Hf3ZrN4 in Pm-3m, neutral N vacancy (next to 6 Hf), 32-atom cell / DFT-PBEsol / DOS near E_F (about ±0.4 eV): 0.329 states/eV per atom
chalcopyrite copper gallium diselenide(1 1 0) slab, 5.9 Å thin film / DFT (LDA) / theoretical bandgap energy: 0.66 eV [experiment: bulk CuGaSe2 (I-42d): band gap 1.7 eV (experimental value quoted from Samanta)]
Ga2TeSe in Cm, ultrathin sheet, 1 monolayer / PBE+D3(BJ) (remark: doubtful) / E_vac − E_CBM: 3.74 eV
Sc2GaN3 in P-3m1, Al substituting for Ga, 1 in 4 / DFT-r2SCAN (remark: doubtful: it includes the strain energy of another functional's geometry) / energy of substitution: -2.23 eV
ScInO3(0001) slab in R-3, 4.8 Å thin film / DFT-r2SCAN / IP: 5.52 eV
rutile GeO2 in P42/mnm, N substituting for O, 1 in 16 / DFT-PBE / a-axis lattice constant: 4.501 Å / unit cell dimension c: 2.921 Å / average nearest-neighbor distance at the 3-coordinate dopant site: 1.942 Å / atomic volume change ΔΩ/Ω_0: 0.866 %
Si3GeCSn in P1 / DFT-PBEsol / K_0: 97 GPa
GaAlAsSb in P3m1, neutral Ga_Al, 36-atom supercell / DFT-PBEsol / average outward breathing displacement of the defect's nearest neighbours: 0.004 Å / maximum host-atom displacement Δr_max: 0.019 Å
MnP-type palladium monogermanide(0 1 0) slab in Pnma, 8.9 Å thin film / DFT-PBE / DOS near E_F (about ±0.4 eV): 0.435 states/eV per atom
cadmium selenate in Pmn21 / DFT-PBE / theoretical bandgap energy: 1.96 eV
In4Ga2As3Sb3 in C2 / PET-MAD-S 1.6 (machine-learned potential) / cell volume per atom: 29.5 Å^3/atom
rocksalt rubidium bromide, neutral Li_i, 32-atom supercell / optB88-vdW (remark: doubtful: the moment doesn't fit the electron count, so bands are partly filled on this k-mesh) / total spin magnetic moment of the cell: 0.565 μ_B / largest on-site spin moment: 0.028 μ_B